Computed values

Compound  Symmetry  Case  Theory  Result  experimental value
perovskite potassium magnesium trifluoride  -  at 9 GPa  PET-OMat-S (machine-learned potential)  directionally averaged lattice thermal conductivity κ_L at room temperature 9.725 W m-1 K-1; average lattice thermal conductivity of the isotopically pure crystal at room temperature 9.857 W m-1 K-1  KMgF3 (Pm-3m) at ambient pressure: thermal conductivity 10 W/(m K) (295 K)
cubic lithium sulphide  -  -  DFT-PBEsol  directionally averaged lattice thermal conductivity κ_L at room temperature 13.48 W m-1 K-1; average lattice thermal conductivity of the isotopically pure crystal at room temperature 14.06 W m-1 K-1  -
moissanite-6H (carborundum)  -  -  PET-OMat-S (machine-learned potential)  directionally averaged lattice thermal conductivity κ_L at room temperature 321.9 W m-1 K-1; phonon thermal conductivity perpendicular to the c-axis at room temperature 356.8 W m-1 K-1; c-axis component of the lattice thermal conductivity tensor at room temperature 252.2 W m-1 K-1; average lattice thermal conductivity of the isotopically pure crystal at room temperature 361.7 W m-1 K-1  thermal conductivity 4.9 W/(cm K) (6H, 300 K), thermal conductivity 490 W/(m K) (6H, single crystal, in the basal plane, 300 K, high purity), thermal conductivity 273 W/(m K) (6H, single crystal, along c, 300 K, semi-insulating)
PdRb2C2  No. 164  -  PET-OMat-S (machine-learned potential)  directionally averaged lattice thermal conductivity κ_L at room temperature 4.532 W m-1 K-1; phonon thermal conductivity perpendicular to the c-axis at room temperature 1.274 W m-1 K-1; c-axis component of the lattice thermal conductivity tensor at room temperature 11.05 W m-1 K-1; average lattice thermal conductivity of the isotopically pure crystal at room temperature 4.663 W m-1 K-1  -